First-principles data

Task: estimate the r2SCAN result for Sb2O5 [Fdd2] (-2% biaxial strain in the (001) plane).
Answer: ε(0) 8.7
As measured, Sb2O5 (phase not stated) has a static permittivity of 20 (anodic passive film on the metal).

Task: estimate the PBEsol result for NaLi2F3 [I4/mmm, No. 139].
Answer: electron effective mass 0.64 m_0

Task: estimate the r²SCAN+D3(BJ) result for Pt3TeS5 [Cm, No. 8].
Answer: lattice constant a 12.14 Å, b lattice parameter 3.628 Å, unit-cell parameter c 8.207 Å, theoretical density 8.124 g/cc, mean distance to the closest neighbouring atom 2.413 Å and angle between the a and c axes of the conventional cell 99.14 °

Task: estimate the HSE06 result for ZrPdZn2 [Imm2].
Answer: calculated bandgap 0.00 eV

Task: estimate the r2SCAN result for Ag2CuAl3 [Pm, No. 6].
Answer: lattice constant a 4.864 Å, b lattice parameter 2.917 Å, unit-cell parameter c 6.533 Å, theoretical density 6.452 g/cc, mean distance to the closest neighbouring atom 2.636 Å and angle between the a and c axes of the conventional cell 90.21 °

Task: estimate the PBEsol result for Cd3ZnO4 [Pm, No. 6] (shear strain of +5.4% between the [001] and [010] directions) (remark: without LO-TO splitting).
Answer: highest Γ-point phonon frequency 496 1/cm

Q: What does HISS give for Ag2HgGeSe3Te [Cm]?
A: The calculated bandgap is 0.79 eV.

Q: What does PET-OMat-S (machine-learned potential) give for SrAlInSnO6 [R3, No. 146] ((11-20) biaxial strain, ε = -2%)?
A: The V/N is 14.5 Å³ per atom.

Q: What does PET-OMAD-S (machine-learned potential) give for Ga5NP4 [I-4, No. 82] (remark: without LO-TO splitting)?
A: The highest Γ-point phonon frequency is 522 1/cm.

Q: What does HSE06 give for HfTiSi [P4/nmm, No. 129] (under uniaxial strain of +2.4% in the [110] direction, other dimensions fixed)?
A: The lowest Γ-point phonon frequency excluding acoustic modes (imaginary reported as negative) is 103.0 1/cm.

Q: What does PBEsol give for Pb2CdSnTe4 [P4mm, No. 99]?
A: The lowest Γ-point phonon frequency excluding acoustic modes (imaginary reported as negative) is -25.82 1/cm.

Q: What does MACE-MPA-0 (machine-learned potential) give for bismuth indate (BiInO3) [R-3, No. 148]?
A: The V/N is 15.1 Å³ per atom.
When BiInO3 (Pna21) is measured, the volume is 13.99 Å³/atom (diffraction).

Q: What does MACE-MPA-0+D3(BJ) (machine-learned potential) give for K2Li3I5 [C2/m, No. 12]?
A: The V/N is 33.1 Å³ per atom.

Q: What does HISS give for BaAg2SiSe4 [I-42m, No. 121] ((001) biaxial strain, ε = +0.5%)?
A: The calculated bandgap is 1.66 eV.
Experiment gives unstrained BaAg2SiSe4 (tetragonal, I-42m) a band gap of 1.83 eV.

Task: estimate the PBEsol result for Sr2AsCl [R-3m, No. 166].
Answer: V/N 30.1 Å³ per atom

Task: estimate the rVV10 result for nickel diselenide (NiSe2) [P-3m1, No. 164] ((0001) biaxial strain, ε = -2.4%) (remark: without LO-TO splitting).
Answer: highest Γ-point phonon frequency 258 1/cm